crystal	space group	case	method	theoretical bandgap [eV]	experiment
GaAl₂P₃	P6₃mc, hexagonal	-	HSE06 hybrid DFT	2.3	-
HfNi₆Ga	P4/mmm, tetragonal	-	DFT (PBEsol)	0.0	-
Cd₄Zn₃S₆Se	R3m, rhombohedral	at 2 gigapascals	DFT (PBEsol)	0.7	-
TlAlPAs	R3m, rhombohedral	-	HSE03	0.7	-
Ga3In2Bi5	I-4m2	+2.4% biaxial strain in the (100) plane, other dimensions held	HSE12	0.0	-
MgZnO₂	P4/mmm, tetragonal	-	DFT-LDA	1.6	MgZnO2 (alloy, P63mc): band gap = 4.5 eV (film)
Hg₂Zn₂Se₃Te	Cm, monoclinic	(001) biaxial strain, ε = +1.2%	HSE06 hybrid DFT	0.7	-
NaCdIrH6	F-43m	-	HSE06 hybrid DFT	4.6	-
AuAgCuZn	F4̄3m, cubic	-	HSEsol	0.0	-
Y₃Rh₂Ag	P4/mmm, tetragonal	(001) biaxial strain, ε = -1.5%	r2SCAN meta-GGA	0.0	-
ScAl3N4	Amm2	-	LAK	3.6	-
ScAgCuSi	F-43m	-	HSEsol	0.0	-
GdGaO₃	R3̄c, rhombohedral	-	r2SCAN meta-GGA	4.5	-
LaGa2Sb	P4/mmm	-	r²SCAN+SOC	0.0	-
LaAlPAs	P4̄m2, tetragonal	-	MGGAC	0.3	-
AlGaNP	P1	+2.25% uniaxial strain along [100], other dimensions held	mBEEF	0.0	-